Calculated properties

HSE06 gives PdNiO₂ (R-3m, rhombohedral) (-1% isotropic strain within the (0001) plane) an average volume per atom of 10.4 A^3/atom. PET-MAD-S 1.6 (machine-learned potential) predicts that Mg₂LiInSe₄ (Cm, monoclinic) has an average volume per atom of 26.3 A^3/atom. LDA predicts that HfRuAl₂ (F-43m, cubic) has an average volume per atom of 15.1 A^3/atom. SCAN predicts that zinc-blende AlAs (F-43m) has an average volume per atom of 22.8 A^3/atom. When AlAs (F-43m) is measured, the volume is 22.67 Å³/atom (diffraction). r²SCAN predicts that LuIn₆GaN₈ (P3m1, trigonal) has an average volume per atom of 15.2 A^3/atom. r2SCAN+SOC gives YCu₅Te (P4/mmm, tetragonal) an average volume per atom of 17.5 A^3/atom. r²SCAN predicts that ordered Sn₀.₈Ge₀.₂S (R-3m, rhombohedral) has an average volume per atom of 23.5 A^3/atom. GGA-PBEsol predicts that Nb3Mo (Immm) has an average volume per atom of 16.9 A^3/atom. PET-OMAD-S (machine-learned potential) gives TiNb (Pm-3m, cubic) an average volume per atom of 16.8 A^3/atom. LDA gives LaScGeO₅ (C2/c, monoclinic) an average volume per atom of 12.9 A^3/atom. HSE06 gives β-molybdenum digermanide (-2.4% uniaxial deformation along [100]) an average volume per atom of 14.6 A^3/atom. Experiment gives unstrained MoGe2 (Pnma) a volume of 15.65 Å³/atom (diffraction). HSE12 predicts that B20 chromium monogermanide (P2₁3, cubic) (remark: doubtful) has an average volume per atom of 16.6 A^3/atom. r²SCAN gives AgAlGeO₄ (I-4, tetragonal) an average volume per atom of 14.3 A^3/atom. r²SCAN gives BaLa₂Au (P4mm, tetragonal) an average volume per atom of 36.3 A^3/atom. HSE06 predicts that WFe₂ScN (P4/mmm, tetragonal) (remark: doubtful) has an average volume per atom of 13.4 A^3/atom. MS-B86bl gives NaAlTe₂ (R-3m, rhombohedral) an average volume per atom of 27.7 A^3/atom. GGA-PBEsol predicts that Pb₆Se₅ (C2/m, monoclinic) has an average volume per atom of 29.3 A^3/atom. LDA predicts that Rb₂CdO₂ (Ibam, orthorhombic) has an average volume per atom of 20.2 A^3/atom. MACE-MPA-0 (machine-learned potential) predicts that Sr₂RuAlO₆ (Fm-3m, cubic) (+1% isotropic strain within the (001) plane) (remark: not the ground state) has an average volume per atom of 11.9 A^3/atom. LDA gives GaAl₃N₃As (Cm, monoclinic) an average volume per atom of 13.0 A^3/atom. PET-MAD-S 1.6 (machine-learned potential) gives AgMg₂Ga (R3m, rhombohedral) an average volume per atom of 18.8 A^3/atom. GGA-PBEsol predicts that Cs₂AcLaSe₂S₂ (P2/m, monoclinic) has an average volume per atom of 34.5 A^3/atom. GFN1-xTB (tight binding) gives Si₃C (C2/m, monoclinic) (-0.75% isotropic strain within the (001) plane) an average volume per atom of 16.2 A^3/atom. LDA predicts that YZn₂AlGa (F222, orthorhombic) has an average volume per atom of 17.0 A^3/atom. HSE06 predicts that MgNi (P4/mmm, tetragonal) has an average volume per atom of 13.7 A^3/atom. r²SCAN gives WGeSi (P4/mmm) an average volume per atom of 14.2 A^3/atom. optB88-vdW predicts that LaIrGa₃ (I4mm, tetragonal) has an average volume per atom of 20.5 A^3/atom. r2SCAN+D3(BJ) gives CsAlTe₂ (C2/c, monoclinic) an average volume per atom of 40.4 A^3/atom. PET-OMAD-S (machine-learned potential) predicts that ordered Sn₀.₅Ge₀.₅Se₀.₅Te₀.₅ (R3m, rhombohedral) (-3% isotropic strain within the (0001) plane) has an average volume per atom of 25.8 A^3/atom. HSE06 gives aluminium orthophosphate (AlPO₄) (P2₁, monoclinic) (+2.4% isotropic strain within the (001) plane) an average volume per atom of 16.7 A^3/atom. In the lab, unstrained AlPO4 (P3121) shows a volume of 12.89 Å³/atom (diffraction). GGA-PBEsol gives VPt₄ (I4/m, tetragonal) an average volume per atom of 14.5 A^3/atom. r²SCAN gives ZnAl2Se4 (P-42m) an average volume per atom of 23.9 A^3/atom. When ZnAl2Se4 (I-4) is measured, the volume is 23.58 Å³/atom (diffraction).